DFT results

Calculations on CaAg (Cmcm, #63) with PET-OMAD-S (machine-learned potential) yield a ΔH_f of -0.31 eV/atom. As measured, it has a formation enthalpy of -56 kJ/mol (by solution calorimetry).